Within AM05, the (100) face of CdZn2S2Se in Imm2 (7.9 Å film) is found to have an electron affinity (EA) of 3.67 eV.
The (11-20) face of hexagonal tungsten mononitride in P-6m2 (7.1 Å film) was studied in DFT-PBEsol, where its electronic density of states near the Fermi level (within about 0.2 eV) equals 0.650 states/eV per atom.
Within DFT-r2SCAN, the (010) face of Al2PAs in Cm (6.0 Å film) is found to have an ionization energy of 5.68 eV.
The (10-11) surface of Rb2O in R-3m (18.2 Å film) was studied in DFT-r2SCAN, where its ionization energy equals 1.61 eV.
The (001) face of ZrAgGe in I4/mmm (21.5 Å film) was studied in DFT-PBEsol, where its electron work function equals 3.60 eV.
The (001) face of β-gallium oxide in C2/m (11.3 Å film) was studied in DFT-PBEsol, where its electron affinity (EA) equals 5.70 eV. When Ga2O3 (C2/m) is measured, the electron affinity is 4 eV.
PtPdSi2 in Pmc21 was studied in DFT-PBEsol, where its a equals 3.534 Å, its b equals 6.004 Å, its cell length c equals 5.547 Å, its mass density equals 10.09 g/cm^3, its mean distance to the closest neighbouring atom equals 2.424 Å and its closest atom–atom distance equals 2.410 Å.
Within DFT-PBE, the (010) face of gold(III) oxide in Fdd2 (9.6 Å film) is found to have an electron affinity (EA) of 6.26 eV.
GST124 in R-3m was studied in DFT (LDA), where its electronic density of states near the Fermi level (within about 0.4 eV) equals 0.460 states/eV per atom.
A neutral P-on-Al antisite (next to 4 P) in GaAl5AsP5 in Pmm2 (24-atom cell) was studied in PBE+D3(BJ) (remark: doubtful), where its cell spin magnetic moment equals 0.000 Bohr magnetons.
Within DFT-PBE, the (11-20) face of Pb3SSeTe in P3m1 (6.6 Å film) is found to have an ionization energy of 4.64 eV.
Ga substituting for Si (site 2 of 2) in α-Si3N4 in P31c (1 in 12) was studied in SCAN (remark: doubtful: the moment doesn't fit the electron count, so bands are partly filled on this k-mesh), where its computed maximum gap around the Fermi energy equals 4.975 eV and its computed E_LUMO − E_HOMO equals 0.000 eV. Measurements on undoped Si3N4 (P31c) find an optical gap of 5.6 eV (powder, diffuse reflectance edge).
Within DFT-r2SCAN, the (11-20) surface of Si2CGe in P3m1 (5.1 Å film) is found to have an electronic density of states near the Fermi level (within about 0.2 eV) of 0.358 states/eV per atom.
Within DFT-PBEsol, the neutral point defect Va(Sr) (8-fold site) in Sr3GaP3 in Cmce (28-atom cell, from the pure elements) is found to have an E_f of 4.43 eV.
Ti3MoSi4 in Pmmm (under -1.5% of biaxial strain in the (010) plane (on the ordered crystal's own axes)) was studied in RPBE, where its electronic density of states near the Fermi level (within about 0.4 eV) equals 0.605 states/eV per atom.
rocksalt scandium nitride in Fm-3m was studied in HSE03, where its computed band gap equals 0.76 eV. Measurements on it find a band gap of 0.9 eV.
FeTeSe in Pmn21 was studied in DFT-r2SCAN, where its mass density equals 7.721 g/cm^3, its mean distance to the closest neighbouring atom equals 2.448 Å, its a equals 3.744 Å, its b equals 5.011 Å, its cell length c equals 6.016 Å and its mean separation ⟨d⟩ between tellurium and its 3 closest neighbors equals 2.506 Å.
Within revTPSS, the (001) face of cubic CsO4Cl (4.0 Å film) is found to have an ionization energy of 6.87 eV.
Within PBE0@PBE, the (110) face of zircon (ZrSiO4) (9.4 Å film) is found to have a computed smallest valence-to-conduction band gap at the same k-point of 7.146 eV.
Within PBE+D3(BJ), hafnium tritelluride in P21/m is found to have an a of 5.867 Å, a b of 3.828 Å, a cell length c of 9.971 Å, a mass density of 8.404 g/cm^3, a mean distance to the closest neighbouring atom of 2.903 Å and an angle between the a and c axes of the conventional cell of 97.92 deg. Experiment gives it a = 5.88, b = 3.9, c = 10.063 Å (monoclinic ZrSe3-type, 295 K, powder XRD, on the paper's own axes).
Within DFT-PBEsol, Hg5SeTe4 in Cm is found to have a cell volume per atom of 33.5 Å^3/atom.
Within r2SCAN+rVV10, the point defect Fe(Co) (site 1 of 2) in La2Co3 in Cmce (16.7% Fe) is found to have an electronic density of states near the Fermi level (within about 0.4 eV) of 0.847 states/eV per atom, a spin polarization ratio near the Fermi energy of -20.37 %, a cell spin magnetic moment of 7.543 Bohr magnetons and a largest single-site spin moment (m_max) of 2.627 Bohr magnetons.
A sheet of Bi4AsTe4Cl in C2/m (2 layers) was studied in PBE+D3(BJ), where its ionization energy equals 4.74 eV.
The point defect Zn(Ag) in silver (1 in 27) was studied in DFT-PBE (remark: doubtful), where its electronic density of states near the Fermi level (within about 0.4 eV) equals 0.256 states/eV per atom.
Within DFT (LDA), the point defect Al(Ni) in LaNiBN in P4/nmm (1 in 8) is found to have an electronic density of states near the Fermi level (within about 0.4 eV) of 0.389 states/eV per atom.
Within DFT-PBE, the (0001) face of dhcp cobalt (10.1 Å film) is found to have a mean distance to the closest neighbouring atom of 2.437 Å, a z_max − z_min of the slab's atomic positions of 7.980 Å and a closest atom–atom distance of 2.424 Å.
Within DFT-PBE, the (010) face of VCrH in Cm (5.8 Å film) (remark: doubtful) is found to have a z_max − z_min of the slab's atomic positions of 4.166 Å and a closest atom–atom distance of 1.801 Å.
Ga3Se2S in Cm was studied in PBE+D3(BJ), where its computed band gap equals 1.00 eV.
9R-zinc sulfide was studied in DFT-PBE, where its a equals 3.849 Å and its cell length c equals 28.36 Å. Measurements on ZnS (R3m) find a = 3.82, c = 28.08 Å (9R).
Within revPBE+D3(BJ), Rb2ClI in P4/mmm is found to have a K0 of 16 GPa.
The (001) face of magnesium oxide (12.6 Å film) was studied in PBE+D3, where its computed band gap equals 3.96 eV. Experimentally, bulk MgO (Fm-3m) has a band gap of 8.0 eV (probably optical gap).
Within DFT-r2SCAN, the (100) surface of Zn5S2Se2Te in Imm2 (8.0 Å film) is found to have a surface formation energy of 0.40 J m⁻².